DFT results

r2SCAN meta-GGA run on tetragonal IrNi₈ in No. 139 finished: states at the Fermi level per eV per atom of its element (Ni 3d) = 0.97, states at the Fermi level per eV per atom of its element (Ir 5d) = 0.69
r2SCAN meta-GGA run on La3GaSn6 in Cmmm finished: permittivity at 633 nm (ε1) = -4.6, permittivity at 633 nm (ε2) = 19
r2SCAN meta-GGA run on orthorhombic PdIrB in No. 43 finished: mean Bader charge (Ir) = -0.32 e, mean Bader charge (Pd) = 0.05 e, mean Bader charge (B) = 0.27 e
r2SCAN+U run on monoclinic WCoLaNaO₆ in No. 4 finished: bulk modulus = 139 GPa
r2SCAN meta-GGA run on orthorhombic RhNb₂Ta in No. 40 finished: energy of formation = -0.33 eV per atom
r2SCAN+U run on RbFe(HPO3)2 in P63mc finished: electrons per atom (filled shells, P 3p) = 1.5, band centre from the valence band top (filled shells, P 3p) = -5.36 eV, electrons per atom (filled shells, O 2p) = 5.1, band centre from the valence band top (filled shells, O 2p) = -2.77 eV
r2SCAN+U run on monoclinic PuCa₂TlCl₈ in No. 10 finished: calculated least direct gap = 1.92 eV, calculated band gap with spin-orbit coupling = 1.78 eV
r2SCAN+rVV10 run on rhombohedral Ba₈SbAs₃Br₄ in No. 166 finished: energy above hull = 14 meV/atom, cohesive energy = 4.09 eV/atom, density = 4.70 g/cm³, formation energy with spin-orbit coupling = -1.860 eV/atom
r2SCAN shifted to the HSE06 gap run on orthorhombic LiAuCm₄O₈ in No. 65 finished: onset of direct absorption at 1 per μm = 3.21 eV, calculated onset above band gap = 0.54 eV, onset of direct absorption at 10 per μm = 5.26 eV, direct absorption at 589 nm = 0.00 per μm, efficiency of an ideal solar cell 0.5 μm thick by direct absorption = 1.5 %
r2SCAN+rVV10 run on orthorhombic ZnYRbS₃ in No. 63 finished: distance to the next valence band = 0.00 eV
r2SCAN meta-GGA run on monoclinic RhZr₂Ge₂ in No. 12 finished: mean Bader charge (Zr) = 1.48 e, mean Bader charge (Rh) = -1.07 e, mean Bader charge (Ge) = -0.94 e
r2SCAN meta-GGA run on orthorhombic Ga₆Mg₂Ba in No. 71 finished: absorption of a small sphere in water (400 to 700 nm) = 11 μm²/μm³, absorption of a small sphere in water (700 to 1350 nm) = 4.1 μm²/μm³
r2SCAN+rVV10 shifted to the HSE06 gap run on monoclinic SrGeSe₃ in No. 14 finished: refractive index at long wavelengths = 2.88, electronic permittivity = 8.29, refractive index at 589 nm = 3.41, birefringence at long wavelengths = 1.120, birefringence at 589 nm = 1.962, onset of direct absorption at 1 per μm = 1.60 eV
r2SCAN meta-GGA run on RaAg2SiS4 in I222 finished: mean electron mass = 0.29 electron masses
r2SCAN meta-GGA run on trigonal WZrCaO₆ in No. 163 finished: electron mass (in the ab plane) = 4.3 m_e, electron mass (along c) = 5.1 m_e
r2SCAN meta-GGA run on YbGa2 in P6/mmm finished: states at Fermi level with spin-orbit coupling = 1.27 per eV per atom
r2SCAN meta-GGA run on rhombohedral InAuPtBa in No. 160 finished: colour CIELAB (L*) = 77, colour CIELAB (a*) = 6, colour CIELAB (b*) = 9, colour CIELAB (C*) = 11
r2SCAN meta-GGA run on Ca2IrCu in Amm2 finished: permittivity at 633 nm (ε1) = -2.4, permittivity at 633 nm (ε2) = 17
r2SCAN meta-GGA run on TmPO4 in I41/amd finished: energy of formation = -3.35 eV per atom [observed: formation enthalpy = -1965 kJ/mol (powder, 298.15 K, oxide-melt solution calorimetry)]
r2SCAN meta-GGA run on triclinic Ca₄Li₂Si₄O₁₃ in No. 2 finished: elastic constant (C44) = 40.7 GPa, elastic constant (C55) = 41.5 GPa, elastic constant (C66) = 63.7 GPa, elastic constant (C14) = -7.2 GPa, elastic constant (C15) = 4.3 GPa, elastic constant (C16) = -0.6 GPa
r2SCAN meta-GGA run on tetragonal RuCoScSi₂ in No. 119 finished: permittivity at 633 nm (ε1) = -2.6, permittivity at 633 nm (ε2) = 18
r2SCAN+rVV10 run on triclinic C₉H₁₁N₃O₂S in No. 2 finished: field gradient Vzz (S) = 21.2 ×10²¹ V/m², field gradient's asymmetry (S) = 0.50, quadrupole coupling size (S) = 35.6 MHz, highest NQR line (S) = 18.5 MHz
r2SCAN meta-GGA run on triclinic BeLiBO₃ in No. 2 finished: bulk over shear modulus = 1.93, longitudinal sound speed = 8.46 km/s, transverse sound speed = 4.69 km/s, mean sound speed = 5.22 km/s, Debye temperature = 764 K, minimum lattice thermal conductivity = 2.4 W/(m K)
r2SCAN+rVV10 run on cubic Bi₁₂Pd₄Ba in No. 204 finished: mean Bader basin volume (Ba) = 28.6 Å³, mean Bader basin volume (Pd) = 21.3 Å³, mean Bader basin volume (Bi) = 31.2 Å³
r2SCAN meta-GGA run on orthorhombic WCa₃N₃ in No. 63 finished: states at the Fermi level = 0.34 per eV per atom
r2SCAN meta-GGA run on tetragonal AlAuBaGe₂ in No. 107 finished: nearest neighbours (Au–Al) = 2.58 Å, nearest neighbours (Au–Ge) = 2.68 Å, nearest neighbours (Ba–Ge) = 3.50 Å
r2SCAN+rVV10 run on monoclinic AlBiS₃ in No. 14 finished: energy of formation = -0.81 eV per atom
r2SCAN meta-GGA run on AgZnF3 in P4/mbm finished: mean Bader basin volume (Ag) = 18.1 Å³, mean Bader basin volume (Zn) = 8.2 Å³, mean Bader basin volume (F) = 11.9 Å³
r2SCAN+U shifted to the HSE06 gap run on monoclinic Ti₄CeLaNa₂O₁₂ in No. 5 finished: calculated onset above band gap = 0.10 eV, onset of direct absorption at 10 per μm = 4.50 eV, direct absorption at 589 nm = 0.00 per μm, efficiency of an ideal solar cell 0.5 μm thick by direct absorption = 15.3 %
r2SCAN+rVV10 run on rhombohedral Ge₄Sb₂Te₇ finished: band centre from the valence band top (filled shells, Sb 5p) = -4.28 eV, electrons per atom (filled shells, Te 5s) = 1.8, band centre from the valence band top (filled shells, Te 5s) = -11.52 eV, electrons per atom (filled shells, Te 5p) = 4.2, band centre from the valence band top (filled shells, Te 5p) = -3.09 eV
HSE06 hybrid DFT run on rhombohedral PuSrBr₄ in No. 166 finished: calculated least direct gap = 1.54 eV
r2SCAN+U run on RbCeCu2F8 in I422 finished: field gradient Vzz (Rb) = 5.02 ×10²¹ V/m², field gradient's asymmetry (Rb) = 0.02, quadrupole coupling size (Rb) = 16.2 MHz, highest NQR line (Rb) = 8.11 MHz, field gradient Vzz (Cu) = -11.8 ×10²¹ V/m², field gradient's asymmetry (Cu) = 0.04